Calculated properties

Q: What does DFT (LDA) give for Pb3 Sb8 (R-3m, #166)?
A: The volume is 29.9 Å³ per atom.

Task: estimate the HSEsol result for In6 Se7 (P21/m, #11).
Answer: volume 25.3 Å³ per atom
Experiment gives In6 Se7 (P21) a volume of 25.55 Å³/atom (diffraction).

Task: estimate the HSE06+D3 result for MoTeSe (P-3m1).
Answer: volume 20.8 Å³ per atom

Q: What does HSEsol give for Al2SnTe (I-42d)?
A: The volume is 29.6 Å³ per atom.

Task: estimate the DFT-r2SCAN result for Co4 Mn1 Nb1 (F-43m, #216).
Answer: volume 12.4 Å³ per atom

Task: estimate the r2SCANh result for ordered Ba0.75Sr0.25O (Pm-3m, #221).
Answer: volume 20.3 Å³ per atom

Q: What does DFT-r2SCAN give for L12 NbRu3 (Pm-3m)?
A: The volume is 14.5 Å³ per atom.

Q: What does DFT-r2SCAN give for Ca2IrO3 (Immm)?
A: The volume is 13.0 Å³ per atom.

Q: What does r2SCAN+rVV10 give for Ge2TeS2 (Cc)?
A: The volume is 32.5 Å³ per atom.

Task: estimate the r2SCAN+rVV10 result for ordered AlSb0.125As0.875 (F-43m, #216).
Answer: volume 23.5 Å³ per atom

Task: estimate the DFT-r2SCAN result for B4 Cu1 La2 Ni4 (C2/m, #12).
Answer: volume 12.8 Å³ per atom

Q: What does r2SCAN+U give for Cr2UO6 (P-31m)?
A: The volume is 11.1 Å³ per atom.
As measured, it has a volume of 11.07 Å³/atom (diffraction).

Task: estimate the DFT-HSE06 result for Br4 Na2 Zn1 (Pnma, #62).
Answer: volume 30.8 Å³ per atom
Experimentally, Br4 Na2 Zn1 (Pnma) has a volume of 29.81 Å³/atom (diffraction).

Q: What does DFT-r2SCAN give for BaWN3 (P21/c)?
A: The volume is 16.8 Å³ per atom.

Q: What does r2SCAN+rVV10 give for Al2 Ca3 O6 (R-3m, #166)?
A: The volume is 13.6 Å³ per atom.
In experiments on Al2 Ca3 O6 (Pm-3m), the volume is 13.43 Å³/atom (diffraction).

Task: estimate the DFT-r2SCAN result for Ag1 Ga1 Te2 (I-42d, #122).
Answer: volume 30.7 Å³ per atom
As measured, it has a volume of 29.51 Å³/atom (diffraction).

Q: What does DFT-r2SCAN give for Hf3 Ni3 Sb4 (I-43d, #220)?
A: The volume is 18.5 Å³ per atom.

Q: What does r2SCAN+rVV10 give for La2ZnSnBi3 (P-4m2)?
A: The volume is 29.9 Å³ per atom.

Task: estimate the DFT (LDA) result for Al3 Ir1 (P63/mmc, #194).
Answer: volume 14.9 Å³ per atom

Q: What does r2SCAN+U give for O15 V8 (P-1, #2)?
A: The volume is 10.1 Å³ per atom.
Measurements on it find a volume of 9.90 Å³/atom (diffraction).

Task: estimate the r2SCAN+rVV10 result for BaCaMgBi2 (Cmc21).
Answer: volume 34.6 Å³ per atom

Task: estimate the DFT-PBEsol result for zinc blende HgSe.
Answer: volume 28.8 Å³ per atom
In the lab, it shows a volume of 27.98 Å³/atom (diffraction).

Task: estimate the r2SCANh result for Ba8 Hf1 O24 Ti7 (I4mm, #107).
Answer: volume 13.1 Å³ per atom

Q: What does r2SCAN+rVV10 give for Ca3WO6 (P21/c)?
A: The volume is 12.7 Å³ per atom.
In the lab, it shows a volume of 12.91 Å³/atom (diffraction).

Q: What does DFT-r2SCAN give for SrAlSi (P-6m2)?
A: The volume is 24.9 Å³ per atom.

Q: What does r2SCANh give for Ag2 As1 Rb1 S4 (I222, #23)?
A: The volume is 25.2 Å³ per atom.

Q: What does r2SCAN+rVV10 give for wurtz-stannite Cu2HgSiS4?
A: The volume is 19.0 Å³ per atom.

Task: estimate the r2SCAN+rVV10 result for BaAl2O4 (P6322).
Answer: volume 14.7 Å³ per atom
In the lab, it shows a volume of 14.88 Å³/atom (diffraction).

Task: estimate the DFT-r2SCAN result for Mg3Ge2O5(OH)4 (P31m).
Answer: volume 10.6 Å³ per atom

Task: estimate the r2SCAN+rVV10 result for Ba2 S4 Ta1 (I4/mmm, #139).
Answer: volume 25.7 Å³ per atom

Task: estimate the DFT-HSE06 result for Ni6O7 (P1).
Answer: volume 9.5 Å³ per atom

Q: What does r2SCAN+rVV10 give for Co8 Mn1 (I4/mmm, #139)?
A: The volume is 11.0 Å³ per atom.